When Sc2Ti2Se7 in C2/m is calculated with DFT-HSE06, the calculated band gap is 0.9 eV. When AgLiCl$_{2}$ in #166 is calculated with DFT-PBE, the calculated band gap is 2.6 eV. When VMoSe$_{4}$ in #187 is calculated with DFT-PBE, the calculated band gap is 0.0 eV. When Mo$_{4}$TaTi in #38 is calculated with rVV10, the calculated band gap is 0.0 eV. When a freestanding sheet of PbSnSSe (ε$_{biax}$ = +0.75% in plane) is calculated with HSE06@PBE, the calculated band gap is 1.7 eV. We ran PBE0@PBE on PbFCl-type LaOI in P4/nmm and found that its calculated band gap is 6.1 eV. Measurements on LaOI (P4/nmm) find a band gap of 4.82 eV (powder, diffuse reflectance). When NiPtHf$_{2}$Ge$_{2}$ in #115 (-1% (001) biaxial strain) is calculated with DFT-PBEsol, the calculated band gap is 0.2 eV. When ordered Ta$_{0.5}$Nb$_{0.5}$Ir in #123 (+1.6% biaxial (001) strain at constant perpendicular cell length) is calculated with DFT-PBEsol, the calculated band gap is 0.0 eV.